First-principles data

formula & symmetry & case & functional & remark & result & experiment \\
\hline
stannite ZnCu$_{2}$GeS$_{4}$ & No. 121 & uniaxially strained by +2% along [001] & DFT-HSE06 & - & volume 18.8 Å³/atom & - \\
C$_{6}$H$_{6}$N$_{2}$O$_{2}$ & No. 33 & - & r²SCAN+D3(BJ) & - & volume 9.0 Å³/atom & volume 9.22 Å³/atom (100 K, diffraction) \\
NiMo & Pm-3m & - & RPA@PBEsol & doubtful: it includes the strain energy of another functional's geometry & formation energy 0.30 eV/atom & - \\
NbRu5RhAl5 & I-4m2 & - & DFT-PBEsol & - & formation energy -0.73 eV/atom & - \\
SnAl$_{2}$SrO$_{6}$ & No. 155 & - & DFT-r2SCAN & - & volume 10.4 Å³/atom & - \\
PdGeSe4 & P2/m & - & PET-OMAD-S (machine-learned potential) & doubtful: it includes the strain energy of another functional's geometry & formation energy -0.26 eV/atom & - \\
GeSnS$_{2}$Te$_{2}$ & No. 164 & - & BEEF-vdW & - & volume 26.4 Å³/atom & - \\
cinnabar-type HgSe & - & - & r²SCAN+D3(BJ) & doubtful & mean electron effective mass 0.60 m_e & HgSe (sphalerite, F-43m): electron mass 0.029 m_e \\
beta-PbO & Pbcm & - & r²SCAN+D3(BJ) & - & calculated band gap 2.45 eV & band gap 2.7 eV (β-PbO massicot, orthorhombic) \\
In$_{3}$B$_{2}$SbAs$_{4}$ & No. 44 & -3.6% axial strain along [100] at fixed cross-section & DFT-PBEsol & doubtful & energy relative to the unstrained cell 9.939 meV/atom & - \\
PbCs$_{2}$F$_{6}$ & No. 225 & - & DFT-r2SCAN & - & static dielectric constant 6.4 & - \\
Bi$_{2}$CdBa$_{2}$ & No. 36 & - & DFT-HSE06 & - & calculated smallest direct gap 0.469 eV & - \\
NiVSi & No. 62 & - & DFT-PBEsol & - & volume 11.9 Å³/atom & - \\
Au2InBi & P4/mmm & - & PET-MAD-S 1.6 (machine-learned potential) & - & elastic constant C44 2.22 GPa; Poisson's ratio (Hill average) 0.427 & - \\
BiAt$_{3}$ & No. 148 & - & rev-vdW-DF2 & - & formation energy -0.54 eV/atom & - \\
ReFe$_{3}$Gd$_{4}$Si$_{4}$ & No. 121 & - & DFT-PBEsol & - & volume 18.0 Å³/atom & - \\